DFT results

Compound & Symmetry & Method & Remark & Result & experiment \\
\hline
Bi3NbO7 & P-1 & r2SCAN & has imaginary modes & ε$_{inf}$ 6.11; refractive index (RI) 2.47; double refraction 0.057; reflectance R (hν < E$_g$) 0.180; α$_e$ 24.7 Å³ per formula unit; highest polar LO phonon frequency 708 cm⁻¹ & - \\
gamma-boron & - & r2SCAN & - & ε$_{inf}$ 11.2; ε$_{ion}$ 2.29; refractive index (RI) 3.35; double refraction 0.873; reflectance R (hν < E$_g$) 0.292; α$_e$ 1.29 Å³ per formula unit & B (beta-rhombohedral, R-3m): electronic permittivity 8.4 (polycrystal, short-wavelength side of the 21 um absorption band); B (phase not stated): refractive index 3.2 (at 1000 nm) \\
rhombohedral CoPtF$_6$ & R$\bar{3}$, No. 148 & HSE06 & - & ε$_{inf}$ 2.96; refractive index (RI) 1.72; double refraction 0.043; reflectance R (hν < E$_g$) 0.070; α$_e$ 9.31 Å³ per formula unit & - \\
Li2Ba3V2O7Cl4 & C2/m & r2SCAN & - & ε$_{inf}$ 3.21; ε$_{ion}$ 9.01; refractive index (RI) 1.79; double refraction 0.036; reflectance R (hν < E$_g$) 0.080; α$_e$ 33.9 Å³ per formula unit & - \\
Ba2MoO5 & Pna21 & HSE06 & - & ε$_{inf}$ 4.05; refractive index (RI) 2.01; double refraction 0.070; reflectance R (hν < E$_g$) 0.113; α$_e$ 14.9 Å³ per formula unit & - \\
monoclinic Na$_2$Mn(SO$_4$)$_2$·4H$_2$O & P2$_1$/c, No. 14 & HSE06 & - & ε$_{inf}$ 2.25; refractive index (RI) 1.50; double refraction 0.007; reflectance R (hν < E$_g$) 0.040; α$_e$ 17.7 Å³ per formula unit & - \\
trigonal ThCu$_2$P$_2$ & P$\bar{3}$m1, No. 164 & HSE06 & - & ε$_{inf}$ 18.0; refractive index (RI) 4.24; double refraction 0.404; reflectance R (hν < E$_g$) 0.382; α$_e$ 18.3 Å³ per formula unit & - \\
cubic cesium lead trichloride & - & HSE06 & - & ε$_{inf}$ 3.52; refractive index (RI) 1.88; double refraction 0.000; reflectance R (hν < E$_g$) 0.093; α$_e$ 19.4 Å³ per formula unit & - \\
orthorhombic K$_2$Li$_{14}$Zr$_3$O$_{14}$ & Immm, No. 71 & HSE06 & - & ε$_{inf}$ 3.02; refractive index (RI) 1.74; double refraction 0.040; reflectance R (hν < E$_g$) 0.073; α$_e$ 33.7 Å³ per formula unit & - \\
hexagonal Ba$_7$Sc$_6$Al$_2$O$_{19}$ & P6$_3$/mmc, No. 194 & r2SCAN & has imaginary modes & ε$_{inf}$ 3.93; refractive index (RI) 1.98; double refraction 0.015; reflectance R (hν < E$_g$) 0.108; α$_e$ 60.6 Å³ per formula unit; highest polar LO phonon frequency 1011 cm⁻¹ & - \\
spinel magnesium indium oxide & - & HSE06 & - & ε$_{inf}$ 3.50; refractive index (RI) 1.87; double refraction 0.000; reflectance R (hν < E$_g$) 0.092; α$_e$ 9.72 Å³ per formula unit & - \\
B1 aluminum nitride & - & HSE06 & - & ε$_{inf}$ 4.76; refractive index (RI) 2.18; double refraction 0.000; reflectance R (hν < E$_g$) 0.138; α$_e$ 2.18 Å³ per formula unit & AlN (P63mc): electronic permittivity 4.6; AlN (wurtzite, P63mc): refractive index 2.15 (300 K, infrared) \\
YAg3S3 & R-3 & r2SCAN & - & ε$_{inf}$ 7.49; ε$_{ion}$ 16.6; refractive index (RI) 2.74; double refraction 0.055; reflectance R (hν < E$_g$) 0.216; α$_e$ 24.6 Å³ per formula unit & - \\
tetragonal BaSeS$_2$ & P$\bar{4}$2$_1$m, No. 113 & HSE06 & - & ε$_{inf}$ 5.94; refractive index (RI) 2.44; double refraction 0.076; reflectance R (hν < E$_g$) 0.175; α$_e$ 15.1 Å³ per formula unit & - \\
Co5RhS8 & F-43m & HSE06 & - & ε$_{inf}$ 16.6; refractive index (RI) 4.07; double refraction 0.000; reflectance R (hν < E$_g$) 0.367; α$_e$ 42.3 Å³ per formula unit & - \\
rhombohedral rubidium chlorate (RbClO$_3$) & R3m, No. 160 & HSE06 & - & ε$_{inf}$ 2.34; refractive index (RI) 1.53; double refraction 0.113; reflectance R (hν < E$_g$) 0.044; α$_e$ 6.38 Å³ per formula unit & refractive index 1.572 (powder, at 589 nm, in the basal plane, grain immersion in white light) \\